First-principles data

According to r²SCAN+D3(BJ), HfTaSnSe6 [Cm] has a lattice parameter a of 14.00 Å, a lattice constant b of 3.679 Å, a unit-cell parameter c of 8.991 Å, a ρ_calc of 7.064 g/cc, a mean nearest-neighbour (NN) spacing of 2.624 Å and a β (conventional cell) of 104.9 °.
Experimentally, Ag2GeS3 (Cmc21) has a = 11.788, b = 7.075, c = 6.343 Å (300 K, synchrotron powder XRD, on the paper's own axes). At the r²SCAN level, Ag₂GeS₃ [Cmc2₁] shows a lattice parameter a of 11.82 Å, a lattice constant b of 7.039 Å and a unit-cell parameter c of 6.451 Å.
According to HSE06, vanadium incorporated on the cadmium sublattice (site 1 of 2) in ordered Mg₀.₄Cd₀.₆Te [Cm] (1 of 9 replaced) has a lattice parameter a of 7.956 Å, a lattice constant b of 22.96 Å, a unit-cell parameter c of 4.614 Å, an average distance from the dopant site to its 4 nearest neighbors of 2.784 Å and a relative variation of the volume per atom of -0.447 %.
According to r²SCAN, Al₃AuLa₃Si₂ [P-62m] has a lattice parameter a of 7.295 Å, a unit-cell parameter c of 4.438 Å, a ρ_calc of 6.095 g/cc, a mean nearest-neighbour (NN) spacing of 2.892 Å and a shortest interatomic distance of 2.779 Å.
At the r²SCAN level, selenium incorporated on the cadmium sublattice in wurtz-stannite CdAg₂SiS₄ (1 of 4 replaced) shows a lattice parameter a of 7.832 Å, a lattice constant b of 6.866 Å, a unit-cell parameter c of 6.684 Å, an average distance from the dopant site to its 4 nearest neighbors of 2.709 Å and a relative variation of the volume per atom of 0.952 %.
At the r²SCAN level, In₂AuNiPd [P3m1] shows a lattice parameter a of 4.371 Å, a unit-cell parameter c of 5.434 Å, a ρ_calc of 10.93 g/cc, a mean nearest-neighbour (NN) spacing of 2.643 Å and a shortest interatomic distance of 2.542 Å.
At the r²SCAN level, Cd substituting for In (site 8 of 8) in In8As5Sb3 [Pm] (1 in 16) shows a lattice parameter a of 6.262 Å, a lattice constant b of 4.425 Å, a unit-cell parameter c of 17.79 Å, an average distance from the dopant site to its 4 nearest neighbors of 2.695 Å and a relative variation of the volume per atom of -0.360 %.
At the r²SCAN level, Al₅FeHf [P4/mmm] shows a lattice parameter a of 4.086 Å and a unit-cell parameter c of 6.652 Å.
At the PBEsol level, gadolinium incorporated on the tantalum sublattice in PdTa [P4/nmm] (1 of 16 replaced) shows a lattice parameter a of 3.291 Å, a unit-cell parameter c of 6.042 Å, an average distance from the dopant site to its 14 nearest neighbors of 3.028 Å and a relative variation of the volume per atom of 1.505 %.
According to r²SCAN, Sb substituting for Te (3-fold site) in AgTe3I [Pmna] (1 in 24) has a lattice parameter a of 16.55 Å, a lattice constant b of 4.883 Å, a unit-cell parameter c of 8.934 Å, an average distance from the dopant site to its 3 nearest neighbors of 2.785 Å and a relative variation of the volume per atom of -0.619 %.
According to r²SCAN, P substituting for S (site 1 of 8) in BeCdZn2S4 [Cm] (1 in 16) has a lattice parameter a of 25.40 Å, a lattice constant b of 3.768 Å, a unit-cell parameter c of 6.580 Å, an average distance from the dopant site to its 4 nearest neighbors of 2.398 Å and a relative variation of the volume per atom of -0.126 %.
At the HSE06 level, ordered Hg₀.₂₅Zn₀.₇₅S₀.₇₅Se₀.₂₅ [R3m] shows a lattice parameter a of 3.966 Å and a unit-cell parameter c of 39.05 Å.
At the r²SCAN level, sulfur incorporated on the oxygen sublattice (next to 2 Ni and 1 Te) in NiTeO₄ [P2₁/c] (1 of 24 replaced) shows a lattice parameter a of 5.577 Å, a lattice constant b of 4.725 Å, a unit-cell parameter c of 5.594 Å, an average distance from the dopant site to its 3 nearest neighbors of 2.205 Å and a relative variation of the volume per atom of 3.113 %.
According to r²SCAN+D3(BJ), antimony incorporated on the tellurium sublattice (site 1 of 2) in ordered PtS₀.₄Se₁.₂Te₀.₄ [P1] (1 of 4 replaced) has a lattice parameter a of 3.757 Å, a lattice constant b of 5.135 Å, a unit-cell parameter c of 16.42 Å, an average distance from the dopant site to its 3 nearest neighbors of 2.649 Å and a relative variation of the volume per atom of -1.509 %.
At the HSE06 level, CsSiP₂O₇F [P2₁] shows a lattice parameter a of 4.570 Å, a lattice constant b of 8.114 Å and a unit-cell parameter c of 9.733 Å.
According to r²SCAN, palladium incorporated on the indium sublattice in β-W-type InNb₃ (1 of 8 replaced) has a lattice parameter a of 5.290 Å, an average distance from the dopant site to its 12 nearest neighbors of 2.922 Å and a relative variation of the volume per atom of -0.927 %.